Ba5InAl5 in P-6m2, Cd substituting for Al (4-fold site), 1 in 15; rev-vdW-DF2 (remark: doubtful: it includes the strain energy of another functional's geometry); energy of substitution: 0.35 eV
CrAlF6 in R-3; DFT (PBEsol); elastic modulus C44: 71.95 GPa; highest spin magnetic moment among all atomic sites: 2.502 μB; Poisson's ratio (Voigt–Reuss–Hill average): 0.040; longitudinal sound velocity vl (polycrystalline): 5.496 km/s; transverse elastic wave velocity in the polycrystal: 3.805 km/s; Debye temperature derived from elastic moduli: 547.6 K
Hg3Zn5S3Se5 in P3m1, neutral Se-on-Zn antisite (site 4 of 5), 48-atom cell; DFT (LDA); calculated electronic gap between occupied and empty levels: 0.054 eV
CaRh2Ge2 in P4/nmm, (100) surface, film thickness 6.3 Å; hybrid DFT (HSE06); N(E) within ~0.2 eV of EF: 0.389 states/eV per atom
BeP2 in C2/c, (001) surface, film thickness 11.2 Å; WC; calculated band gap: 0.55 eV
Zr3N2 in R-3c, neutral Zr interstitial, 30-atom cell, Zr-rich; optB88-vdW (remark: doubtful: it includes the strain energy of another functional's geometry); formation energy: 6.84 eV
PdTl2Cl6 in Fm-3m; optB88-vdW; Voigt–Reuss–Hill shear modulus: 9.97 GPa; Young's modulus (Voigt–Reuss–Hill average): 26.11 GPa; elastic modulus C11: 31.81 GPa; elastic modulus C12: 18.29 GPa; elastic modulus C44: 12.94 GPa
Sc6ON4 in C2/m; SevenNet-l3i5 (machine-learned potential); V/N: 12.7 Å^3/atom
CaZrTi2O7 in C2, substitutional nitrogen on the oxygen site (N_O) (site 3 of 4), 1 out of 21; DFT (PBEsol); calculated electronic gap between occupied and empty levels: 0.503 eV
TiPdAu in I4mm; DFT (r2SCAN); a-axis length: 3.354 Å; c: 8.513 Å; calculated density: 12.18 g/cm³; mean NN distance: 2.721 Å; separation of the closest pair of atoms: 2.711 Å
Ge2Sb4SeTe7 in Pm, neutral tellurium vacancy (V_Te) (site 6 of 7), relative to the pure elements, supercell of 28 atoms; DFT (LDA) (remark: doubtful: it includes the strain energy of another functional's geometry); formation energy: 2.03 eV
Ca3Cu8Ga3 in P-1, neutral copper vacancy (V_Cu) (next to 3 Ca, 3 Cu and 4 Ga), relative to the pure elements, supercell of 28 atoms; PET-OMat-S (machine-learned potential); formation energy: 0.64 eV
AgCuAsO4 in I-4, neutral lithium at an interstitial site (Li_i), simulation box of 28 atoms; DFT (r2SCAN); net magnetic moment of the simulation cell (spin only): 3 μB; highest spin magnetic moment among all atomic sites: 0.525 μB
TiSi2 in P3212, Bi substituting for Ti, 1 in 9; BEEF-vdW (remark: doubtful: it includes the strain energy of another functional's geometry); energy of substitution: 5.24 eV
Mg3Zn3Ga2 in Cmcm, (010) surface, film thickness 10.2 Å; N12; N(E) within ~0.2 eV of EF: 0.327 states/eV per atom
skutterudite IrAs3, substitutional osmium on the iridium site (Os_Ir), 1 out of 8; r2SCAN+rVV10; energy of substitution: 1.40 eV
Sr4Cu4ScAl3N4 in I4mm; SOGGA11 (remark: doubtful: it includes the strain energy of another functional's geometry); mixing energy relative to SrCuAlN and SrCuScN in the P4/nmm structure: 8.848 meV per atom
TaNb2Al in P4/mmm, substitutional zirconium on the tantalum site (Zr_Ta), 1 out of 8; DFT (PBEsol); N(E) within ~0.4 eV of EF: 0.712 states/eV per atom
Mg3PtAu2 in P4/mmm, (110) surface, film thickness 11.2 Å; r2SCAN+SOC (remark: doubtful); N(E) within ~0.2 eV of EF: 0.337 states/eV per atom
Ti2Sn in Cmcm, substitutional indium on the tin site (In_Sn), 1 out of 12; DFT (r2SCAN); a-axis length: 3.614 Å; b-axis length: 13.77 Å; c: 4.413 Å; average distance from the dopant site to its 10 nearest neighbors: 2.926 Å; volume change per atom: 0.034 %
Pt5Ni4 in C2/m, (100) surface, 8.0 Å film; mBEEF; work function φ: 4.74 eV
15R-SiC in R3m, substitutional rhenium on the silicon site (Re_Si) (site 4 of 5), 1 out of 35; OFR2; net magnetic moment of the simulation cell (spin only): 1 μB; highest spin magnetic moment among all atomic sites: 0.750 μB
MnNi3 in P63/mmc; rev-vdW-DF2; N(E) within ~0.2 eV of EF: 1.300 states/eV per atom; spin polarisation of the electronic states near the Fermi level: -11.29 %; highest spin magnetic moment among all atomic sites: 3.144 μB [measured: MnNi3 (alloy, Pm-3m): ordered moment = 3.2 μB (for Mn, Neutron diffraction)]
TaTi3V6Cu2 in R3m; DFT (r2SCAN); calculated density: 7.287 g/cm³; mean NN distance: 2.583 Å; a-axis length: 4.860 Å; c: 25.30 Å; average distance between Ti and its 16 nearest neighbours: 2.943 Å; average distance between Ta and its 16 nearest neighbours: 2.940 Å
MoCo4 in C2/m; DFT (r2SCAN); calculated density: 9.511 g/cm³; mean NN distance: 2.469 Å; average distance between Co and its 14 nearest neighbours: 2.684 Å
GaAl3P4 in Pmm2, substitutional tin on the aluminum site (Sn_Al) (site 1 of 2), 1 out of 12; PET-OMat-S (machine-learned potential); energy of substitution: 1.43 eV
Mg4PdBi in C2/c, (001) surface, film thickness 10.5 Å; DFT (PBEsol); calculated band gap: 0.00 eV
YNpH4 in P4/mmm; DFT (LDA); N(E) within ~0.4 eV of EF: 1.008 states/eV per atom; spin polarisation of the electronic states near the Fermi level: 72.13 %; Voigt–Reuss–Hill shear modulus: 42.24 GPa; Young's modulus (Voigt–Reuss–Hill average): 109.8 GPa; highest spin magnetic moment among all atomic sites: 2.923 μB; mixing energy relative to NpH2 and YH2 in the Fm-3m structure: 7.466 meV per atom
LaPt3Sb in I4mm, neutral platinum vacancy (V_Pt) (9-fold site), relative to the pure elements, supercell of 25 atoms; optPBE-vdW (remark: doubtful: it includes the strain energy of another functional's geometry); formation energy: 1.41 eV
Ti3Ir2NiGa2Si in Amm2; DFT (r2SCAN); Debye temperature derived from elastic moduli: 432.0 K
Co5Al in P-62m, (10-10) surface, film thickness 3.7 Å; DFT (r2SCAN); magnetic moment per atom: 1.48 μB per atom
Au2AgZn in P4/mmm, (110) surface, film thickness 4.2 Å; DFT (PBEsol); surface energy σ: 1.04 J/m2